Nb$_3$W$_4$Mo (No. 139), I4/mmm ordering, 42% unlike pairs; r²SCAN; volume: 16.6 A^3/atom
Cu$_3$Ag$_2$Sn (No. 38), uniaxially strained by +2.4% along [100]; PBEsol; volume: 14.9 A^3/atom
Ru$_4$NiSi$_5$ (No. 12); PBEsol; volume: 12.1 A^3/atom
Co$_7$RuNi$_2$ (No. 156); r²SCAN; volume: 11.1 A^3/atom
NbWGe$_2$Si$_2$ (No. 12), -0.8% biaxial strain parallel to (001); PBEsol; volume: 14.5 A^3/atom
chalcopyrite CdSiAs$_2$ (No. 122), -1.5% biaxial strain parallel to (100); r²SCAN; volume: 23.6 A^3/atom
V$_5$Se$_2$S$_2$ (No. 12), +2.4% biaxial strain parallel to (001); HSE12s; volume: 14.8 A^3/atom
Ag$_8$Al (No. 139); PBEsol; volume: 16.4 A^3/atom
Ti3NbSi2 (Cmcm); BEEF-vdW; volume: 15.7 A^3/atom
BaPbSn$_2$O$_6$ (No. 38), +1% biaxial strain parallel to (001); r²SCAN; volume: 14.2 A^3/atom
Hf$_2$S (No. 194); r²SCAN; volume: 19.4 A^3/atom
TiRu$_5$Al$_4$ (No. 123), P = 5 GPa; PBEsol; volume: 13.1 A^3/atom
Sc$_2$C (No. 164), P = 16 GPa; optB88-vdW; volume: 15.3 A^3/atom
C22H14 (P-1); rVV10 (remark: doubtful: the cell isn't fully relaxed); volume: 9.1 A^3/atom; vs experimental value: volume = 9.94 Å³/atom (200 K, diffraction)
Ga$_3$N$_2$Sb (No. 155); rVV10; volume: 23.4 A^3/atom
FeRhPdMn (No. 119), P = 6 GPa; r²SCAN (remark: doubtful: it relaxed to a cell whose proportions differ from the given one's by over 8%); volume: 13.5 A^3/atom